Simulation summary

- PtPd4Ni4 (I4/mmm), Au substituting for Ni, 1 in 12: r²SCAN unit cell dimension a 8.116 Å, unit-cell parameter c 3.713 Å, mean dopant–neighbour distance over the 12 closest atoms 2.726 Å, volumetric strain based on volume per atom 2.599 %
- CuO14S2Te2Y2 (P-1, triclinic): r²SCAN unit cell dimension a 5.163 Å, cell length b 7.847 Å, unit-cell parameter c 8.132 Å; vs experiment: a = 5.165, b = 7.815, c = 8.101 Å (298 K, X-ray diffraction, on the paper's own axes)
- CdS3SeZn3 (P3m1, trigonal): r²SCAN unit cell dimension a 3.933 Å, unit-cell parameter c 12.98 Å
- Ba2Ga3Mg6 (P31m, trigonal): r²SCAN unit cell dimension a 8.660 Å, unit-cell parameter c 4.664 Å
- AgLaY4 (P4/mmm, tetragonal): r²SCAN unit cell dimension a 3.611 Å, unit-cell parameter c 14.27 Å, density 5.378 g/cc, average nearest-neighbor distance 3.377 Å, minimum nearest-neighbour distance 3.144 Å
- AuCuMgY (F-43m, cubic), Ni dopant on an Au site, 1 in 8: r²SCAN unit cell dimension a 6.740 Å, mean dopant–neighbour distance over the 8 closest atoms 2.851 Å, volumetric strain based on volume per atom -1.252 %
- Al6FeSi2 (P-62m, hexagonal), Ge dopant on a Si site, 1 in 6: r²SCAN unit cell dimension a 6.655 Å, unit-cell parameter c 3.578 Å, mean dopant–neighbour distance over the 9 closest atoms 2.729 Å, volumetric strain based on volume per atom 0.731 %
- In3La9O2 (P-3m1, trigonal): r²SCAN unit cell dimension a 7.229 Å, unit-cell parameter c 8.873 Å
- Al9BaFe2 (P6/mmm, hexagonal): r²SCAN unit cell dimension a 7.939 Å, unit-cell parameter c 3.950 Å; vs experiment: a = 8.04 Å
- CuGaIrPd (F-43m, cubic), Cd dopant on a Ga site, 1 in 8: r²SCAN unit cell dimension a 6.021 Å, mean dopant–neighbour distance over the 8 closest atoms 2.697 Å, volumetric strain based on volume per atom 1.353 %
- A15 SnTa3, Al dopant on a Sn site, 1 in 16: r²SCAN unit cell dimension a 5.287 Å, mean dopant–neighbour distance over the 12 closest atoms 2.884 Å, volumetric strain based on volume per atom -0.343 %
- Ga2Te5 (I4/m, tetragonal), Mn dopant on a Te site (4-fold site), 1 in 20: HSE unit cell dimension a 8.133 Å, unit-cell parameter c 6.902 Å, mean dopant–neighbour distance over the 4 closest atoms 2.898 Å, volumetric strain based on volume per atom -0.016 %